Calculated properties

We ran LDA on RbGaF4 [I-4m2, tetragonal] (with the lattice vectors of CsGaF4) and found that its nearest-neighbor distance averaged over all atoms is 1.967 Å and its ⟨d⟩ from the Rb site to its 8 NNs is 2.913 Å. We ran GGA-PBEsol on Nb5ZrN6 [P-3m1, trigonal] (remark: doubtful: it includes the strain energy of another functional's geometry) and found that its enthalpy of formation is -1.36 eV/atom. When Ba3HfSn2O9 [P-3m1, trigonal] is calculated with GGA-PBEsol, the electron effective mass m* is 0.29 mₑ. We ran GGA-PBE on RbK2Mn2F7 [I4/mmm, tetragonal] (+1.5% isotropic strain within the (001) plane) (remark: not the ground state) and found that its average volume per atom is 17.0 A^3/atom. When hieratite (K2SiF6) (+2% isotropic strain within the (001) plane) is calculated with GGA-PBE, the energy relative to the unstrained structure is 1.308 meV per atom and the average in-plane stress (tensile positive) is 0.615 GPa. When GeScInSe4 [I-4m2] (-3% uniaxial strain along [001]) is calculated with GGA-PBEsol, the average transverse strain is 0.498 %. As measured, Mn2RuSi (F-43m) has a = 5.826 Å. We ran GGA-PBEsol on inverse Heusler Mn2RuSi (remark: doubtful) and found that its unit cell dimension a is 5.730 Å, its crystallographic density Dx is 8.437 g/cm^3 and its nearest-neighbor distance averaged over all atoms is 2.481 Å. We ran PBE+SOC on TaRe [Cmmm, orthorhombic] and found that its DOS near EF (about ±0.2 eV) is 0.497 states/eV per atom and its mean Fermi speed is 6.224 10⁵ m/s.